DFT results

Bi2InSbTe6, lead at the bismuth position (site 1 of 2) in a sheet, 1 in every 4 substituted by HSE03 (remark: doubtful) -> WF 5.25 eV
SnPtS2Se2 in Pm, sheet, 2 layers by HSE06 (remark: doubtful) -> E_vac − E_VBM 6.53 eV
(100) BiCuSeO surface in P4/nmm, d_slab = 5.8 Å by HSE06 (remark: doubtful: the step to a band edge, which was taken from another method's bands, may not hold here) -> calculated bandgap energy 0.00 eV; vs experimental value: bulk BiCuSeO (tetragonal ZrSiCuAs-type, P4/nmm): band gap 0.84 eV (powder, UV-Vis-NIR diffuse reflectance)
(001) cubic CsO4Cl surface in F-43m, d_slab = 4.0 Å by r2SCAN -> calculated Eg^dir 6.413 eV
(111) Al3Co surface in Pm-3m, d_slab = 6.5 Å by LDA -> N(E) within ~0.2 eV of EF 0.637 states/eV per atom
skutterudite LaRu4P12, iridium at the ruthenium position, 1 in every 8 substituted by SCAN (remark: doubtful: it includes the strain energy of another functional's geometry) -> substitution energy E_sub -1.21 eV
TaWSe2Te2 in P3m1, Bi substituting for Te (next to 3 Ta), 1 in 8 by r2SCAN+D3(BJ) (remark: doubtful: the average over energy may be far from the value at the Fermi level itself, and can even change the other way) -> N(E) within ~0.4 eV of EF 0.304 states/eV per atom
Zr2CS MAX phase in P6_3/mmc, neutral hydrogen interstitial, pure-element reservoirs, 32-atom supercell by r2SCAN (remark: doubtful: it includes the strain energy of another functional's geometry) -> defect formation energy 1.28 eV